Simulation summary

Pb$_{3}$S$_{2}$Se (P-3m1, trigonal), neutral V$_\text{S}$ (site 2 of 2), 36-atom host supercell
functional: r²SCAN
theoretical widest gap near the Fermi level: 0.351 eV
theoretical gap between filled and empty levels: 0.351 eV

monoclinic ferroelectric SnPS$_{3}$, neutral P$_\text{S}$ (site 1 of 6), 40-atom host supercell
functional: HSE06
theoretical widest gap near the Fermi level: 1.689 eV
theoretical gap between filled and empty levels: 0.469 eV
net spin moment of the cell: 1 μB
largest spin moment on one atom: 0.223 μB

GeSi$_{2}$ (P-3m1, trigonal), +1% in-plane biaxial strain, (0001)-oriented (pseudocubic {111})
functional: PBEsol
theoretical widest gap near the Fermi level: 0.419 eV
theoretical gap between filled and empty levels: 0.419 eV

BiSb$_{3}$SeTe$_{5}$, two-dimensional crystal
functional: r²SCAN
theoretical widest gap near the Fermi level: 0.842 eV
theoretical gap between filled and empty levels: 0.842 eV

BaSrTi2O6 (Amm2), neutral O interstitial, 30-atom cell
functional: AM05
theoretical widest gap near the Fermi level: 2.032 eV
theoretical gap between filled and empty levels: 2.032 eV
experiment: Ba0.5Sr0.5TiO3 (alloy, Pm-3m): optical gap 3.2 eV (film, spin-coated at 8000 rpm on Si, annealed at 850 C, Tauc plot from reflectance)

Sc$_{2}$InN$_{3}$ (P-3m1, trigonal)
functional: PBE
theoretical widest gap near the Fermi level: 1.040 eV
theoretical gap between filled and empty levels: 1.040 eV

cesium hexachloroplatinate (Cs2PtCl6) (Fm-3m), sulfur atom occupying a chlorine lattice site, site fraction 1/24
functional: r2SCAN0
remark: doubtful
theoretical widest gap near the Fermi level: 3.096 eV
experiment: undoped Cs2PtCl6 (Fm-3m): optical gap 2.16 eV (powder)

Al$_{2}$PAs (R3m, rhombohedral)
functional: PW91
theoretical widest gap near the Fermi level: 1.397 eV
theoretical gap between filled and empty levels: 1.397 eV

GaAlSb$_{2}$ (P-4m2, tetragonal)
functional: HSE06@PBE
theoretical widest gap near the Fermi level: 1.058 eV
theoretical gap between filled and empty levels: 1.058 eV

Ag5HgSbO6 (P-31c), neutral Sb-on-Ag antisite (3-fold site), 26-atom cell
functional: r²SCAN
theoretical widest gap near the Fermi level: 0.458 eV
theoretical gap between filled and empty levels: 0.085 eV

CuPt-ordered InGaP$_{2}$ (R3m, rhombohedral), C$_\text{P}$ (next to 3 Ga and 1 In), biaxially strained by +1.5% in the (0001) plane ({111} in cubic notation), substituted fraction 1/14
functional: LDA
theoretical widest gap near the Fermi level: 0.312 eV
theoretical gap between filled and empty levels: 0.000 eV
experiment: undoped Ga0.5In0.5P (CuPt-ordered, R3m): band gap 1.85 eV (298 K, ordered alloy, smallest gap observed)

MgSnN$_{2}$ (R3m, rhombohedral)
functional: HSEsol
theoretical widest gap near the Fermi level: 0.661 eV
theoretical gap between filled and empty levels: 0.661 eV
experiment: MgSnN2 (alloy, Fm-3m): band gap 2.3 eV